First-principles data

Compound  Symmetry  System  Method  Remark  Result  experiment
rock-salt VN  Fm-3m  -  GGA-PBEsol  -  density of states within about 0.2 eV of the Fermi level 0.807 states/eV per atom; mean Fermi velocity 4.434 10⁵ m/s  -
Sn2NiAg5  Pmm2, no. 25  -  GGA-PBEsol  -  density of states within about 0.2 eV of the Fermi level 0.333 states/eV per atom  -
alpha-Ti2O3  -  -  GGA-PBEsol  -  density of states within about 0.2 eV of the Fermi level 0.556 states/eV per atom  -
GaBPAs  P3m1, no. 156  biaxially strained by -1.6% in the (0001) plane  GGA-PBEsol  -  density of states within about 0.2 eV of the Fermi level 0.149 states/eV per atom; energy relative to the unstrained cell 5.689 meV/atom; mean in-plane stress, positive in tension -3.433 GPa  -
Sn2Ag3Co3  R3m, no. 160  -  r²SCAN  -  density of states within about 0.2 eV of the Fermi level 0.481 states/eV per atom; spin polarisation near the Fermi level -35.32 %; largest spin moment on one atom 1.902 μB  -
MnP-type NiSi  Pnma, no. 62  +4.5% shear, axes [010] and [100]  GGA-PBE  -  density of states within about 0.2 eV of the Fermi level 0.266 states/eV per atom  -
PdNiSi2  Pmn21  -  LAK  -  density of states within about 0.2 eV of the Fermi level 0.286 states/eV per atom  -
W2AuAl5  P4/mmm  -  GGA-PBEsol  doubtful  density of states within about 0.2 eV of the Fermi level 0.212 states/eV per atom  -
Al3In3Au2Co2  Pm, no. 6  biaxially strained by +1.2% in the (001) plane  LDA  doubtful  density of states within about 0.2 eV of the Fermi level 0.343 states/eV per atom  -
CuCo5  P-6m2, no. 187  biaxially strained by -1.5% in the (0001) plane  LDA  -  density of states within about 0.2 eV of the Fermi level 0.864 states/eV per atom; spin polarisation near the Fermi level -58.60 %; largest spin moment on one atom 1.570 μB  -
Nb2C  P-3m1, no. 164  +1.5% [11-20] uniaxial strain  GGA-PBEsol  -  density of states within about 0.2 eV of the Fermi level 0.443 states/eV per atom  -
ReTiSe4  P-6m2, no. 187  -  revPBE  -  density of states within about 0.2 eV of the Fermi level 0.726 states/eV per atom; largest spin moment on one atom 0.000 μB  -
Al5In2  R-3m, no. 166  uniaxially strained by +2.4% along [11-20], zero transverse strain  GGA-PBE  -  density of states within about 0.2 eV of the Fermi level 0.453 states/eV per atom; energy relative to the unstrained cell 2.611 meV/atom; uniaxial stress, positive in tension 1.722 GPa  -
MoFeB  P-62m  -  MS2  -  density of states within about 0.2 eV of the Fermi level 0.358 states/eV per atom; spin polarisation near the Fermi level 14.10 %; largest spin moment on one atom 1.071 μB  -
CdRuPBi  R3m  -  r²SCAN  -  density of states within about 0.2 eV of the Fermi level 0.546 states/eV per atom; mean Fermi velocity 5.103 10⁵ m/s  -
Ba3C  P63/mcm  +1% biaxial strain in the (0001) plane  PBE+D3(BJ)  -  density of states within about 0.2 eV of the Fermi level 0.940 states/eV per atom  -
ordered PdGe0.5Si0.5  Pmn21, no. 31  -  GGA-PBE  -  density of states within about 0.2 eV of the Fermi level 0.288 states/eV per atom  -
Ta3Ge4Si2  C222, no. 21  -  GGA-PBEsol  -  density of states within about 0.2 eV of the Fermi level 0.379 states/eV per atom  -
Ag4Zr3Ge2  P-62m, no. 189  (0001) plane strained biaxially by -3%, remaining dimensions unchanged  rVV10  -  density of states within about 0.2 eV of the Fermi level 0.416 states/eV per atom  -
GaCuOTe  P3m1, no. 156  -  SCAN  -  density of states within about 0.2 eV of the Fermi level 0.456 states/eV per atom; mean Fermi velocity 4.646 10⁵ m/s  -
Bi2PbCd  P-4m2, no. 115  in the CdGeBi2 lattice  GGA-PBE  -  density of states within about 0.2 eV of the Fermi level 0.556 states/eV per atom  -
NiPtFe2  Cmmm, no. 65  -3% [001] uniaxial strain  GGA-PBE  -  density of states within about 0.2 eV of the Fermi level 0.637 states/eV per atom; mean Fermi velocity 4.270 10⁵ m/s; spin polarisation near the Fermi level -42.00 %; largest spin moment on one atom 2.727 μB; energy relative to the unstrained cell 13.03 meV/atom; uniaxial stress, positive in tension -11.32 GPa  -
AlBiN2  P4/mmm, no. 123  -  GGA-PBEsol  -  density of states within about 0.2 eV of the Fermi level 0.191 states/eV per atom  -
LaPd  Cmcm  on the lattice of LaAu  r²SCAN  -  density of states within about 0.2 eV of the Fermi level 0.793 states/eV per atom; mean Fermi velocity 4.821 10⁵ m/s  -
Mo2ZrHfN4  Pmm2, no. 25  biaxially strained by -1% in the (001) plane  r²SCAN  -  density of states within about 0.2 eV of the Fermi level 0.242 states/eV per atom; energy relative to the unstrained cell 4.625 meV/atom; mean in-plane stress, positive in tension -6.745 GPa  -
GeIn2S2Te2  R3m, no. 160  under an applied pressure of 1.5 GPa  r²SCAN  -  density of states within about 0.2 eV of the Fermi level 0.543 states/eV per atom  -
FeB  Pnma, no. 62  +1.2% [010] uniaxial strain  WC  -  density of states within about 0.2 eV of the Fermi level 0.796 states/eV per atom; spin polarisation near the Fermi level -78.26 %; largest spin moment on one atom 1.162 μB  unstrained FeB (Pnma): ordered moment 1.1 μB (for Fe, 4 K, magnetisation)
NiSb2  Pnnm  +2.4% biaxial strain in the (001) plane, other dimensions held  GGA-PBEsol  -  density of states within about 0.2 eV of the Fermi level 0.475 states/eV per atom  -
BaHfO2  R3m  -  LDA  doubtful  density of states within about 0.2 eV of the Fermi level 0.287 states/eV per atom  -
CoN2  P-3m1, no. 164  in the CoO2 lattice  r²SCAN  -  density of states within about 0.2 eV of the Fermi level 1.078 states/eV per atom; mean Fermi velocity 2.957 10⁵ m/s  -
NbInS3  -  isolated sheet, in-plane εxx = εyy = +1.5%  GGA-PBE  doubtful  density of states within about 0.2 eV of the Fermi level 0.380 states/eV per atom  -
BaSrGe2O6  P4/mmm  -  GGA-PBE  -  density of states within about 0.2 eV of the Fermi level 0.021 states/eV per atom; shear modulus (Hill average) 106.2 GPa; Young's modulus (Hill average) 252.6 GPa; elastic constant C11 235.7 GPa; elastic constant C12 87.49 GPa; elastic constant C13 83.67 GPa  -